3R-WS2
functional: r2SCAN+D3(BJ)
directional harmonic mean hole mass ⟨1/m_h*⟩⁻¹: 0.639 m_e
observed: WS2 (single layer, P63/mmc): hole mass = 0.4 m_e (monolayer, film, 110 K, ARPES)

cuprite Cu2O (111) surface, 4.9 Å film
functional: PBEsol
calculated band gap: 0.78 eV
observed: bulk Cu2O (cuprite, Pn-3m): band gap = 2.0 eV

cubic YB12 (001) surface [#225], 7.5 Å film
functional: r2SCAN
calculated band gap: 0.00 eV
observed: bulk YB12 (Fm-3m): band gap = 0 eV (a metal, no gap)

YCo2Ge2 [I4/mmm], Fe substituting for Co, 1 in 10
functional: PBEsol
energy of substitution: 0.23 eV

tetragonal LaAlO3 (100) surface [#140], 10.8 Å film
functional: PBEsol+D3
electron affinity: 2.50 eV

WMoO4 [Cm], sheet, 1 layer
functional: PBE
calculated lowest direct bandgap: 1.726 eV

tetragonal CoNiSi4 (101) surface [#123], 12.3 Å film
functional: PBE
remark: doubtful: it includes the strain energy of another functional's geometry
γ_surf: 1.31 J/m2

hexagonal ScCu2N2Cl (11-20) surface [#187], 9.5 Å film
functional: PBEsol
DOS within ~0.2 eV of E_F: 0.726 states/eV per atom

cubic ordered Cd2Sn0.5Si0.5O4 [#216]
functional: PBE
remark: doubtful: it includes the strain energy of another functional's geometry
formation energy from the elements: -1.43 eV per atom

orthorhombic NiSi [#59], neutral point defect C_i, 32-atom cell, Ni-rich
functional: SevenNet-0 (machine-learned potential)
remark: doubtful: it relaxed to a cell whose proportions differ from the given one's by over 8%
defect formation energy: 1.65 eV

orthorhombic InI (010) surface [#63], 12.5 Å film
functional: LDA
calculated band gap: 1.39 eV

tetragonal ordered Cu2Sb0.5As0.5 [#99], neutral point defect V_Sb, 24-atom cell
functional: PBE
DOS within ~0.4 eV of E_F: 0.320 states/eV per atom